Calculated properties

ordered HgS₀.₅Se₀.₅ [I-42d] was studied in PET-OMAD-S (machine-learned potential), where its elastic constant C44 equals 22.11 GPa, its Poisson's ratio νH in the Hill approximation equals 0.380, its longitudinal wave velocity of the polycrystalline aggregate equals 3.035 km s⁻¹, its transverse sound velocity vt of the polycrystalline aggregate equals 1.336 km s⁻¹ and its θD from elastic constants equals 149.6 K.

Within r2SCAN, Pb₂HfTiO₆ [R3] is found to have a direction-averaged hole mass mh (harmonic mean) of 0.643 m_0.

Within r2SCAN, TiMoAu [P4/nmm] (on the lattice of TiNbAu) is found to have a density of states N(E) averaged over approximately EF ± 0.2 eV of 0.548 states/eV per atom, a free-carrier plasma energy averaged over all directions of 3.819 eV, a basal-plane Drude plasma energy ħω_p of 4.053 eV, a Drude ħω_p (c-axis component) of 3.304 eV, an orientationally averaged ρλ figure of merit of 14.88 10⁻¹⁶ Ω m² and an ab-plane ρ × λ of 13.54 10⁻¹⁶ Ω m².

Within r2SCAN, Fe4Cu5 [I4/mmm] is found to have a density of states N(E) averaged over approximately EF ± 0.2 eV of 0.555 states/eV per atom, a spin polarization P close to the Fermi level of -55.74 %, a G_VRH of 47.02 GPa, a Young's modulus E in the Hill approximation of 128.1 GPa, an elastic constant C11 of 220.6 GPa and an elastic constant C12 of 103.5 GPa.

W5MoN6 [P-62m] was studied in PET-OMat-S (machine-learned potential), where its enthalpy of formation equals -0.24 eV/atom.

Within r2SCAN, TlCoF₆ [R-3] is found to have a c-axis length of 14.23 angstrom, a volumetric mass density of 5.832 g cm⁻³ and a mean nearest-neighbour (NN) spacing of 1.941 angstrom.

Ca₂AgAu [Fm-3m] was studied in PBEsol, where its mean atomic volume equals 23.4 Å³/atom.

Within r2SCAN, In₂SbBi [I-42d] is found to have an enthalpy of formation of -0.16 eV/atom.

Within PET-MAD-S 1.6 (machine-learned potential), In2Sn2IBr5 [Cm] is found to have a transverse sound velocity vt of the polycrystalline aggregate of 0.858 km s⁻¹ and a θD from elastic constants of 85.91 K.

Ga₃AlAsSb₃ [Pmm2] was studied in HSE06, where its theoretical energy gap equals 0.84 eV.

MgOBr [C2/m] was studied in HSE06+D3, where its theoretical minimum direct energy gap equals 4.667 eV.

KRbHgTe [F-43m] was studied in WC, where its theoretical minimum direct energy gap equals 1.856 eV.

Ba4SiGeS4Se4 [Pm] (-0.75% uniaxial strain along [010]) was studied in DD-RSH-CAM, where its theoretical minimum direct energy gap equals 3.887 eV.

FeCu4S4 [I-42m] was studied in r²SCAN+rVV10, where its magnetization M equals 0.44 Bohr magnetons per atom.

Sn₄PbGeSi₂ [Cm] was studied in BEEF-vdW, where its mean atomic volume equals 31.7 Å³/atom.

Within r2SCAN, LuWO₄ [P2/c] (at 20 GPa) is found to have a density of states N(E) averaged over approximately EF ± 0.4 eV of 0.425 states/eV per atom.

Ca₄AsSeSCl [I-4m2] (-0.5% uniaxial strain along [100]) was studied in PBEsol (remark: doubtful), where its εs equals 13.1.

Within TPSS, AgF [P63/mmc] is found to have a theoretical energy gap of 0.00 eV. In experiments on AgF (Fm-3m), the band gap is 2.8 eV (4.8 K).

Within PBEsol, AlB3P2As2 [P3m1] is found to have a θD from elastic constants of 573.8 K.

Within SevenNet-l3i5 (machine-learned potential), VNb₅N₆ [R32] is found to have an elastic constant C44 of 125.2 GPa, a Poisson's ratio νH in the Hill approximation of 0.280, a longitudinal wave velocity of the polycrystalline aggregate of 7.860 km s⁻¹, a transverse sound velocity vt of the polycrystalline aggregate of 4.345 km s⁻¹ and a θD from elastic constants of 650.6 K.

Ga6N2P2SbAs [P1] was studied in MACE-MPA-0 (machine-learned potential), where its compression modulus equals 65 GPa.

YScAu₂Ge₂ [P3m1] (-0.8% biaxial strain in the (0001) plane) was studied in MS-B86bl, where its total energy per atom referenced to zero strain equals 2.426 meV per atom and its direction-averaged in-plane stress σip (positive for tension) equals -2.228 GPa.

Within rSCAN, ordered Ge₂.₅Si₀.₅N₄ [F-43m] (remark: doubtful: it includes the strain energy of another functional's geometry) is found to have an enthalpy of formation of -0.23 eV/atom.

Fr₂Rb₂Cu₃AgTe₄ [Cm] was studied in PBEsol, where its compression modulus equals 31 GPa.